alpha-MnS (Fm-3m) / vdW-DF-cx / volume 16 Å^3/atom; vs observed: volume 17.82 Å³/atom (diffraction)
monoclinic SbTeI (C2/m) / optB88-vdW / volume 36 Å^3/atom; vs observed: volume 34.63 Å³/atom (diffraction)
MoSi2-type OsAl₂ / LDA / volume 13 Å^3/atom
orthorhombic Be₂(BO₃)(OH) (Pbca) / r2SCAN+rVV10 / volume 8 Å^3/atom; vs observed: volume 8.27 Å³/atom (diffraction)
LaAuSb2 (P4/nmm) / BEEF-vdW / volume 27 Å^3/atom; vs observed: volume 25.66 Å³/atom (diffraction)
hcp Re / B3LYP / volume 15 Å^3/atom; vs observed: volume 14.71 Å³/atom (diffraction)
Ba2TiO4 (P21/c) / vdW-DF-cx / volume 17 Å^3/atom; vs observed: volume 17.61 Å³/atom (diffraction)
bixbyite In₂O₃ / r2SCAN, at 300 K with vibrations / volume 13 Å^3/atom; vs observed: volume 12.94 Å³/atom (diffraction)
potassium red bronze (KMo₃O₉) / revPBE+D3 / volume 14 Å^3/atom; vs observed: volume 13.59 Å³/atom (diffraction)
chalcopyrite LiGaTe₂ (I4̄2d) / vdW-DF3-opt2 / volume 30 Å^3/atom
t-Na₃PS₄ / r2SCAN+D4 / volume 21 Å^3/atom; vs observed: volume 21.44 Å³/atom (300 K, diffraction)
eulytine (Bi₄Si₃O₁₂) / BLYP / volume 16 Å^3/atom; vs observed: volume 14.38 Å³/atom (diffraction)
alpha-AlO(OH) / revPBE / volume 8 Å^3/atom; vs observed: volume 7.38 Å³/atom (diffraction)
monoclinic LaPO₄ (P2₁/c) / optB88-vdW / volume 13 Å^3/atom; vs observed: volume 12.74 Å³/atom (diffraction)
Ni3TeO6 (R3) / PBEsol / volume 10 Å^3/atom; vs observed: volume 10.34 Å³/atom (diffraction)
monoclinic K₂Si₂O₅ (Cc) / PBE / volume 16 Å^3/atom; vs observed: volume 15.15 Å³/atom (150 K, diffraction)
Ba2GdInSe5 (Cmc21) / rVV10 / volume 31 Å^3/atom; vs observed: volume 29.57 Å³/atom (153 K, diffraction)
monoclinic sodium cobalt oxide Na₇Co₂O₆ (C2/c) / PBE / volume 15 Å^3/atom; vs observed: volume 14.47 Å³/atom (diffraction)
rocksalt ScN (Fm3̄m) / vdW-DF-cx / volume 11 Å^3/atom; vs observed: volume 11.39 Å³/atom (diffraction)
vulcanite CuTe (Pmmn) / r2SCANh / volume 24 Å^3/atom; vs observed: volume 22.45 Å³/atom (diffraction)
CsCl-type PdIn / SCAN / volume 17 Å^3/atom
defect stannite HgIn₂Te₄ / RPBE / volume 40 Å^3/atom; vs observed: HgIn2Te4 (I-4): volume 33.81 Å³/atom (diffraction)
trigonal barium nickel tantalum oxide Ba₃NiTa₂O₉ (P3̄m1) / r2SCAN0 / volume 13 Å^3/atom; vs observed: volume 13.53 Å³/atom (diffraction)
orthorhombic cesium antimonide Cs₂Sb (Pnma) / r2SCAN+D4 / volume 49 Å^3/atom; vs observed: volume 46.27 Å³/atom (diffraction)
inverse spinel Fe₃O₄ / r2SCAN / volume 10 Å^3/atom; vs observed: volume 10.57 Å³/atom (diffraction)
cubic Co₂MnSn intermetallic (Fm3̄m) / r2SCAN+D3 / volume 13 Å^3/atom; vs observed: volume 13.57 Å³/atom (diffraction)
baghdadite (Ca₃ZrSi₂O₉) / HSEsol / volume 13 Å^3/atom; vs observed: volume 13.05 Å³/atom (diffraction)
monoclinic AlVTe₂O₈ (P2₁/c) / vdW-DF3-opt2 / volume 13 Å^3/atom; vs observed: volume 13.05 Å³/atom (298 K, diffraction)
FeSiO3 (Pbca) / HSEsol / volume 11 Å^3/atom; vs observed: volume 10.94 Å³/atom (diffraction)
lacunar spinel GaV₄Se₈ (F4̄3m) / RPBE / volume 21 Å^3/atom; vs observed: volume 20.02 Å³/atom (diffraction)
tetragonal CoGa₃ intermetallic (P4₂/mnm) / HSE06+D3 / volume 15 Å^3/atom; vs observed: volume 15.60 Å³/atom (diffraction)
tetragonal KN₃ / r2SCAN+D3 / volume 16 Å^3/atom; vs observed: volume 16.62 Å³/atom (diffraction)